Formula  Space group  System  measured  Functional  Computed bandgap [eV]
Ag₃CuAl₂  P4mm  -  -  GAM  0.00
Ti₂Pt₃  Cmcm  (0 1 0) facet, 7.1 Å film  -  hybrid DFT (HSE06)  0.00
strontium tin oxide  R3̄c  (112̄0) facet, 5.8 Å film  bulk SrSnO3 (Pnma): band gap 4.16 eV  hybrid DFT (HSE06)  3.38
FePd₂Zn  P4/mmm  (1 1 0) facet, 3.9 Å film  -  HSE12s  0.00
polar orthorhombic zirconium(IV) oxide  -  -  ZrO2 (phase not stated): band gap 5.8 eV  HSEsol  5.47
NbCo  Pnma  -  -  HISS  0.00
NiI₃  R3̄  -  -  rVV10  0.00
Rh₅Al  -  (101) surface slab, about 11 Å thick ({331} on the underlying cubic axes)  -  mBEEF  0.00
rock-salt zinc monoxide  Fm3̄m  (1 1 0) facet, 6.0 Å film  bulk ZnO (P63mc): band gap 3.37 eV (300 K)  HSE03  1.30
CsRbSr₂Sb₂  P4mm  -  -  DFT (PBEsol)  1.14
Pb2SeTe  Pmn21  (100) surface, 9.1 Å film  bulk PbSe0.5Te0.5 (alloy, Fm-3m): band gap 0.3 eV (300 K, optical gap)  HISS  1.42
HfTi₂O  Cmmm  (1 0 0) facet, 9.2 Å film  -  DFT (PBEsol)  0.00